Simulation summary

Crystal & Space group & System & experimental value & Functional & Remark & Result \\
\hline
AlNi & C2/m & +3% biaxial strain in the (001) plane & - & MS-B86bl & - & electronic density of states near the Fermi level (within about 0.2 eV) 0.434 states/eV per atom \\
Rh3Cd2In & #123 & - & - & r²SCAN & - & formation energy from the elements -0.29 eV per atom \\
ordered PbSe0.5S1.5 & #28 & - & - & r²SCAN & - & formation energy from the elements -0.41 eV per atom \\
KFeO3 & #221 & ↑↑↓ spin order & - & GGA-PBEsol & - & electronic density of states near the Fermi level (within about 0.4 eV) 0.620 states/eV per atom; spin polarization near the Fermi level -10.39 %; largest local magnetic moment (spin contribution) 2.404 μB; total energy with respect to the ferromagnetically initialised state 151.3 meV per Fe atom \\
Zr2GeBiTe2 & #115 & - & - & rev-vdW-DF2 & - & volume 24.0 Å³ per atom \\
cobalt digermanide (CoGe2) & #140 & - & - & PBEsol+DMFT & - & highest long-lived on-site d-electron moment in the paramagnetic (PM) phase 0.112 μB; maximum equal-time d-shell moment 1.374 μB; quasiparticle mass renormalization 1.238 \\
CaSc2HfO6 & #123 & - & - & r²SCAN & - & average electron effective mass 0.69 m_0 \\
Ba2AuP & R3m & - & - & WC & - & volume 34.1 Å³ per atom \\
SnGeSb & #164 & - & - & vdW-DF2 & - & calculated E_g 0.00 eV \\
Li3SbS3 & R-3 & +1% biaxial strain in the (0001) plane & - & MACE-MPA-0 (machine-learned potential) & - & ΔE vs. the undeformed cell 0.724 meV/atom; mean in-plane stress (negative in compression) 0.544 GPa \\
CH3F2NOS & #2 & -1% (100) biaxial strain & - & r2SCAN+D3(BJ) & - & volume 11.0 Å³ per atom \\
ZrMo2SnSe8 & P2/m & at 4 GPa & - & GFN1-xTB (tight binding) & - & electronic density of states near the Fermi level (within about 0.4 eV) 0.511 states/eV per atom \\
In2S3 & R-3c & +0.75% uniaxial strain along [0001] & unstrained In2S3 (R-3c): volume = 21.83 Å³/atom (diffraction) & r²SCAN & - & volume 22.4 Å³ per atom \\
Ta2W3Sn & #65 & - & - & GGA-PBEsol & - & electronic density of states near the Fermi level (within about 0.2 eV) 0.586 states/eV per atom \\
CuIn3As2S2 & #115 & - & - & PET-MAD-S 1.6 (machine-learned potential) & - & volume 24.7 Å³ per atom \\
CdIn4P4Se & #160 & - & - & PET-MAD-S 1.6 (machine-learned potential) & - & lowest zone-center optical phonon frequency (negative if imaginary) 30.41 cm^-1 \\
Cd7HgS6Se2 & P3m1 & - & - & HSEsol & - & calculated direct band gap 1.053 eV \\
Zn6S3Se2Te & #160 & - & - & MACE-MPA-0 (machine-learned potential) & - & formation energy from the elements -0.69 eV per atom \\
LuNi2 Laves phase & Fd-3m & - & volume = 14.69 Å³/atom (diffraction) & r²SCAN & - & volume 14.3 Å³ per atom \\
Mg2CuGaSe4 & #40 & - & - & HSE & - & volume 24.3 Å³ per atom \\
Sn4Zn4Te3Se5 & #35 & ordered Cmm2 structure with 42% unlike-atom pairs & - & rev-vdW-DF2 & - & formation energy from the elements -0.36 eV per atom \\
CoRh6Au & #123 & - & - & HSE & not the ground state & calculated E_g 0.00 eV \\
LaPd4Ag & #216 & - & - & SCAN & - & electronic density of states near the Fermi level (within about 0.2 eV) 0.765 states/eV per atom \\
TiCu2Al & #123 & ordered P4/mmm structure with 33% unlike-atom pairs & - & GGA-PBEsol & - & calculated E_g 0.00 eV \\
Fe2NiB & #82 & uniaxially strained by +4.5% along [100], zero transverse strain & - & GGA-PBEsol & - & electronic density of states near the Fermi level (within about 0.4 eV) 0.913 states/eV per atom; spin polarization near the Fermi level -27.66 %; largest local magnetic moment (spin contribution) 2.111 μB; ΔE vs. the undeformed cell 16.73 meV/atom; tension-positive uniaxial stress 12.46 GPa \\
WNi2 & #139 & with the lattice vectors of NbNi2 & - & HSE & - & electronic density of states near the Fermi level (within about 0.2 eV) 0.208 states/eV per atom; average v_F 3.354 10⁵ m/s; G_H 77.52 GPa; polycrystalline Young's modulus (Hill) 206.9 GPa; C11 251.0 GPa; C12 213.6 GPa \\
Mg2TiSiN4 & Pm & - & - & PBEsol+DMFT & - & highest long-lived on-site d-electron moment in the paramagnetic (PM) phase 0.000 μB; maximum equal-time d-shell moment 1.322 μB \\
HgSnSeTe & #186 & under 3 GPa & - & rev-vdW-DF2 & - & volume 30.1 Å³ per atom \\
Ni2AuAgIn2 & #38 & - & - & GGA-PBEsol & - & formation energy from the elements -0.09 eV per atom \\
SmYCo & #71 & +0.5% (100) biaxial strain & - & PBEsol+DMFT & 4f levels left out & calculated E_g 0.00 eV \\
Ti2Cu3Ag3 & #25 & -1.2% (001) biaxial strain & - & r²SCAN & - & longest Ti–neighbour distance in the first coordination sphere 2.853 Å; perpendicular strain ε_⊥ along the (001) normal 1.119 % \\
YZrGe & #139 & - & - & r²SCAN & - & a-axis length 4.153 Å; c 15.95 Å; theoretical density 6.101 g cm⁻³; nearest-neighbor distance averaged over all atoms 2.970 Å \\